Computed values

SevenNet-0 (machine-learned potential) gives PtLaSbO6 (space group P-31c, #163) a Hill shear modulus of 41.72 GPa, an aggregate Young's modulus Y (VRH) of 112.3 GPa, a largest normal-mode wavenumber at the simulation cell's Brillouin-zone center of 623.4 cm⁻¹, an E − E(P312 ordering) of -0.616 meV per atom, a Voigt-Reuss-Hill Poisson ratio ν_VRH of 0.346 and an aggregate compressional wave velocity VP of 4.991 km s⁻¹.
MS1 predicts that Pt3Re (space group P6_3/mmc, #194) (remark: doubtful) has an average DOS within approximately ±0.2 eV of the Fermi level of 0.857 states/eV per atom.
hybrid DFT (HSE06) gives Ga2Cr5Ti (space group P-4m2, #115) (uniaxially strained by +3% along [100], zero transverse strain) an average DOS within approximately ±0.2 eV of the Fermi level of 0.380 states/eV per atom.
DFT (PBEsol) gives V8Cr (space group I4/mmm) (on the lattice of Ti8Cr) an average DOS within approximately ±0.2 eV of the Fermi level of 2.024 states/eV per atom.
DFT (PBEsol) predicts that FeSO4 (space group C2/c, #15) has a mean Fe-site bond distance (CN = 4) of 1.986 Å.
HSE06+D3 predicts that C6H4O4 (space group P21/c) has a calculated Eg of 3.83 eV.
EAM (force field) predicts that Fe3PtNi4 (space group Pmmm) has a V/N of 11.3 Å3/atom.
DFT (r2SCAN) gives HgAs2 (space group Pna2_1, #33) (using the ZnAs2 cell parameters) an electron effective mass of 0.13 m_0.
HSE06+D3 predicts that HgI (space group I4/mmm, #139) (biaxial ε∥ = -2%, (001) plane) has a calculated Eg of 2.33 eV. In experiments on HgI (I4/mmm), the band gap is 2.37 eV (at 300 K, by optical absorption, on a single crystal).
hybrid DFT (HSE06) gives wolframite-type VInO4 (biaxial ε∥ = +0.8%, (001) plane) a calculated Eg of 3.03 eV.
WC gives CaTi2O4 (space group Cmcm) (+4.5% shear strain between [100] and [001]) a calculated Eg of 0.00 eV.
DFT (PBEsol) gives CaH4O2Br2 (space group C2/m, #12) (remark: doubtful) a unit-cell parameter a of 9.423 Å and a β angle of the conventional unit cell of 112.4 deg.